Calculated properties

With AFQMC on the volume (with the RPA's size correction), we obtain for AlBO3 (C2/c) a volume from auxiliary-field quantum Monte Carlo of 7.50 Å3/atom, an AFQMC volume correction of 0.1 % and a B_0 (AFQMC) of 258 GPa. Measurements on AlBO3 (R-3c) find a volume of 7.91 Å³/atom (diffraction) and a bulk modulus of 207.2 GPa (synchrotron powder XRD in a diamond anvil cell at room temperature).
With r²SCAN, we obtain for Cr2NiIn (C2/m) an E_form of 0.0 eV atom⁻¹.
With r2SCAN+rVV10, we obtain for HgGeMoBr6 (P-1) a ρ of 4.93 g/cc, a decomposition energy (negative if stable) of 95 meV atom⁻¹ and an atomisation energy per atom of 2.74 eV atom⁻¹.
Calculations on Mg2NiTi5N8 (C2/m) with r²SCAN yield a magnetic moment per atom of 0.0 μB/atom.
With r2SCAN+U, we obtain for Cu2Co3O4 (Pc) a maximum local moment m_max of 2.45 Bohr magnetons, a magnetization of 0.00 T and an energetic preference for ferromagnetism over the lowest-lying alternative ordering of -61 meV per magnetic atom.
Calculations on CuWO4 (I41/a) with r2SCAN+U yield a shear modulus of 64 GPa and a Young's modulus E of 169 GPa.
With r²SCAN, we obtain for Cu2MoO3 (Cm) a calculated bandgap of 0.1 eV.
Calculations on AgFeO(SeO3) (P212121) with r2SCAN+U+rVV10 yield a maximum local moment m_max of 3.90 Bohr magnetons, a magnetization of 0.00 T and an energetic preference for ferromagnetism over the lowest-lying alternative ordering of -108 meV per magnetic atom.